C6H14N4 (C2/c): calculated and measured properties

### Volume
| source | value | notes |
|---|---|---|
| expt. | 8.75 Å³/atom | 120 K, diffraction |
| r2SCAN+rVV10 | 8.11 Å³/atom | calculated |